DFT results

Crystal, Space group, Case, Method, Remark, Result, experiment
ReS2Se4V2, "P3m1, no. 156", -, r2SCAN+rVV10, -, E_f -0.69 eV per atom, -
ordered SrZn2Ge0.5Si1.5, "P-4m2, no. 115", (001) plane strained biaxially by +1%, rSCAN, -, D(E) averaged from about 0.2 eV below to about 0.2 eV above EF 0.201 states/eV per atom, -
Cd3Hg2Te6Zn, "Cm, no. 8", -, Stillinger-Weber (force field), without LO-TO splitting, ω_max(Γ) 254 cm-1, -
Co2N (dicobalt nitride), "P-31m, no. 162", -, DFT-PBEsol, -, cell volume per atom 8.7 Å³/atom, Co2N (Pnnm): volume = 9.52 Å³/atom (diffraction)
Ag2Al6Cu, "Immm, no. 71", -, DFT-r2SCAN, -, cell volume per atom 17.5 Å³/atom, -
AsGeSe, "Pnna, no. 52", uniaxially strained by +4.5% along [100], r2SCAN+D3(BJ), -, elastic strain energy 8.017 meV/atom; applied uniaxial stress (σ > 0 for tension) 2.343 GPa, -
Cu2MgTe4Ti, "I-4, no. 82", -, MACE-MPA-0 (machine-learned potential), without LO-TO splitting, ω_max(Γ) 241 cm-1, -
ordered Hf0.8Zr0.2Se2, -, free-standing 2D crystal, DFT-PBEsol, -, computed minimum direct band gap 1.162 eV, -
ordered Li2Si0.5Ge0.5S3, "Cm, no. 8", (001) plane strained biaxially by -1.5%, DFT-HSE06, -, unit cell dimension a 6.633 Å; lattice parameter b 11.27 Å; unit cell dimension c 6.784 Å; mass per unit volume 2.308 g/cm3; mean NN distance 2.206 Å; minimum first-shell coordination distance d_min of S 2.064 Å, -
Co3Cu5Pt4, "P3m1, no. 156", uniaxially strained by +0.75% along [11-20], HISS, -, computed bandgap energy 0.00 eV, -
Pd6TiY, "Pmm2, no. 25", -, DFT-PBEsol, -, Debye temperature derived from elastic moduli 312.1 K, -
LaPdZn, "Pnma, no. 62", uniaxially strained by -1% along [001], HSE12s, -, computed bandgap energy 0.00 eV, -
CoLiO6Si2, "R3, no. 146", -, SOGGA, -, cell volume per atom 7.9 Å³/atom, -
Mg2Ge3, Pnnm, -, DFT-r2SCAN, -, E_f 0.10 eV per atom, -
Co2Nb3PtSi3, "P3m1, no. 156", -, PBEsol+SOC, -, net spin moment 0.08 Bohr magnetons per atom, -
ordered Sn0.25Si0.75, "P3m1, no. 156", -, DFT-PBEsol, -, cell volume per atom 23.2 Å³/atom, -
ordered Ta0.5Nb0.5Rh3, "P4/mmm, no. 123", (001) plane strained biaxially by -4.5%, DFT-r2SCAN, -, cell volume per atom 13.8 Å³/atom, -
Fe7Ge6Zr4, "Im-3m, no. 229", "+4.5% biaxial strain parallel to (001), zero out-of-plane strain", DFT-r2SCAN, -, computed bandgap energy 0.00 eV, -
GaSe2Y3, "C2/c, no. 15", -, PET-OMat-S (machine-learned potential), -, "shear modulus (VRH average) 36.14 GPa; Young's modulus (Voigt–Reuss–Hill average) 90.89 GPa; maximum zone-centre vibrational frequency of the computational cell 189.7 cm-1; energy per atom referenced to the Immm atomic arrangement 6.804 meV/atom; Poisson's ratio (Voigt–Reuss–Hill average) 0.258; speed of sound (longitudinal, polycrystalline) 4.476 km s⁻¹", -
Ag2Br2I2Zn, "P1, no. 1", -, r2SCAN+SOC, -, direction-averaged hole mass mh (harmonic mean) 0.633 mₑ, -
Be3HgS4, "P-43m, no. 215", -, DFT-HSE06, without LO-TO splitting, ω_max(Γ) 562 cm-1, -
Ga4Al2As3Bi3, P3m1, -, DFT-PBEsol, -, cell volume per atom 27.1 Å³/atom, -
Hg3S2Se, "P6_3mc, no. 186", (0001) plane strained biaxially by +3%, Stillinger-Weber (force field), -, elastic strain energy 14.53 meV/atom; mean in-plane stress σ∥ (positive = tensile) 2.910 GPa, -
Hf3Pt2S7Se3, "P3m1, no. 156", -, rev-vdW-DF2, doubtful: two programs disagree under rev-vdW-DF2, computed minimum direct band gap 0.928 eV, -